GGA-PBEsol run on β-manganese monoboride finished: volume = 8.1 Å³/atom; vs lab value: volume = 8.59 Å³/atom (300 K, diffraction)
GGA-PBEsol run on AlAg in R-3m, rhombohedral, neutral Ag_i center, 32-atom cell finished: density of states within about 0.4 eV of the Fermi level = 0.320 states/eV per atom
GGA-PBEsol run on HgCd2S2Se in P3m1, trigonal, neutral F_i center, 24-atom cell, from the pure elements (remark: doubtful: it includes the strain energy of another functional's geometry) finished: defect formation energy = -1.46 eV
HSE06@PBE run on ZrGeO4 in Pmn21 finished: computed band gap = 5.76 eV